## SrPbZrRuO<sub>6</sub> (I-4)
vdW-DF-C09 results
net magnetic moment μ: 0.20 μB/atom

## BaPbHfZrO6 (Pmmm)
GGA-PBE results
computed VBM–CBM gap: 3.41 eV

## CaMn<sub>2</sub>Al<sub>2</sub>O<sub>7</sub> (C2/c)
PBE+U results
heat of formation: -2.73 eV atom⁻¹

## cubic fluorite SnO<sub>2</sub>
GGA-PBEsol results
mean atomic volume: 11.0 A^3/atom
measured: SnO2 (P42/mnm): volume 11.91 Å³/atom (diffraction)

## BiScSTe<sub>2</sub>, 2D slab
GGA-PBE results
mean 2D Young's modulus: 63.40 N/m

## TiAl3-type TaPd<sub>3</sub>
GGA-PBEsol results
ρλ figure of merit for basal-plane transport: 13.89 10⁻¹⁶ Ω m²
ρ × λ parallel to the c axis: 17.29 10⁻¹⁶ Ω m²

## HfZr3C3N (R3m), +2.4% biaxial strain in the (0001) plane, other dimensions held
GGA-PBEsol results
density of states N(E) averaged over approximately E<sub>F</sub> ± 0.2 eV: 0.165 states/eV per atom
energy relative to the unstrained structure: 25.45 meV/atom
half-trace of the in-plane stress tensor (compression negative): 13.29 GPa

## Ca<sub>5</sub>ZnO<sub>6</sub> (P-3m1)
rigid-ion Morse (force field) results
mean atomic volume: 12.8 A^3/atom

## face-centered cubic Ti
GGA-PBEsol results
density of states N(E) averaged over approximately E<sub>F</sub> ± 0.2 eV: 1.645 states/eV per atom
Fermi velocity averaged over the Fermi surface: 3.565 10⁵ m/s
modulus of rigidity (Hill average): 37.88 GPa
Young's modulus (Voigt–Reuss–Hill average): 102.4 GPa
second-order elastic constant C<sub>11</sub>: 140.2 GPa
second-order elastic constant C<sub>12</sub>: 102.1 GPa
measured: Ti (P63/mmc): shear modulus 45 GPa, Young's modulus 115.7 GPa (293 K)

## ZnInAlO<sub>4</sub> (Imma)
PET-OMat-S (machine-learned potential) results
mean atomic volume: 11.5 A^3/atom

## ordered Hf<sub>0.5</sub>Zr<sub>0.5</sub>O<sub>2</sub> (Cmmm), under uniaxial strain of +1% in the [001] direction
GGA-PBE results
ε<sub>s</sub>: 35.6
measured: Hf0.5Zr0.5O2 (orthorhombic Pca2_1 (ferroelectric), Pca21): static permittivity 32 (film, 10 nm, 300 K, capacitance-electric field measurement)

## ordered Ca<sub>0.5</sub>Sr<sub>0.5</sub>ZrO<sub>3</sub> (P4/mmm)
rigid-ion Morse (force field) results
mean atomic volume: 14.2 A^3/atom

## MgIn2O4 (Imma)
SevenNet-0+D3(BJ) (machine-learned potential) results
heat of formation: -2.00 eV atom⁻¹

## WSe<sub>3</sub> (P4/nmm)
PET-MAD-S 1.6 (machine-learned potential) results
mean atomic volume: 32.3 A^3/atom

## Cu3Au-type MnPd<sub>3</sub>
SevenNet-0 (machine-learned potential) results
polycrystalline longitudinal elastic wave velocity v<sub>l</sub>: 3.718 km/s
transverse elastic wave velocity in the polycrystal: 1.902 km/s
elastic-constant Debye temperature T<sub>D</sub>: 255.9 K

## AuAgPb<sub>3</sub> (C2), constrained to the AuAgSn<sub>3</sub> lattice
r²SCAN results
density of states N(E) averaged over approximately E<sub>F</sub> ± 0.2 eV: 0.359 states/eV per atom